1. Al2Ir3Ti (P4/mmm, No. 123): a learned potential, Reuss's bound at 300 K, on a structure that the potential relaxed and DFT didn't Reuss bulk modulus at room temperature from a machine-learning interatomic potential 237.3 GPa
2. In7Y (Fm-3m, No. 225): linear response in r²SCAN λ_ep (r2SCAN, with any SOC correction) 0.86
3. rocksalt YTe (Fm-3m, No. 225): DFT-r2SCAN atomic volume 29 A^3/atom [experimental value: volume 28.57 Å³/atom (diffraction)]
4. SnRhLa3 (Pnma, No. 62): DFT-r2SCAN hyperbolic window width ΔE 0.00 eV, C* (CIE L*C*h) 4, CIE L* 76, redness (a*) 4, CIELAB b* 2, plasma energy (minimum over polarisation directions) 1.17 eV
5. Sn2ZnCdAs4 (I-4, No. 82), temperature: 300, mass of: Cd, mass: 200.6: Boltzmann equation in r²SCAN+rVV10, with Cd's mass set to 200.6 average lattice thermal conductivity at room temperature (BTE, r2SCAN) with the atomic mass of one element changed 7.71 W/(m K), lattice thermal conductivity along the most conductive direction at room temperature (BTE, r2SCAN, atomic mass of one element changed) 7.84 W/(m K), r2SCAN BTE phonon thermal conductivity κ_ph in the direction of poorest heat conduction at room temperature, with one element assigned a different mass 7.44 W/(m K), ratio of κ_ph along the most conductive direction to that along the least conductive at room temperature with one element assigned a different mass (Boltzmann transport, r²SCAN meta-GGA) 1.05, isotopically pure average lattice thermal conductivity at room temperature (r2SCAN, BTE, one element's mass changed) 7.90 W/(m K), average frequency-normalised phonon broadening at room temperature from Boltzmann transport in r2SCAN with a modified mass for one element 1.03 %
6. Bi3FeMo2O12 (C2/c): DFT-r2SCAN atomic volume 14 A^3/atom
7. rock-salt ScBi (Fm-3m): r²SCAN+rVV10, quasi-harmonic to first order r2SCAN thermal pressure coefficient at room temperature 2.29 MPa/K, thermodynamic Grüneisen parameter at room temperature calculated using r²SCAN with van der Waals interactions 1.54, orientationally averaged coefficient of linear thermal expansion α at room temperature from r2SCAN with van der Waals interactions 11.8 ppm/K
8. ZnSe: an independent-particle absorption spectrum (r²SCAN+rVV10, shifted to G0W0's gap) Abbe no. 13.2, photon energy at which the absorption coefficient reaches 1 μm⁻¹ 2.84 eV, independent-particle birefringence Δn in the long-wavelength limit 0.000, spread of the absorption onset energy E_onset between polarisations 0.00 eV, long-wavelength refractive index (IPA) 2.41, electronic contribution to the relative permittivity at the independent-particle level 5.83 [experimental value: refractive index 2.42 (mid-infrared), electronic permittivity 5.9]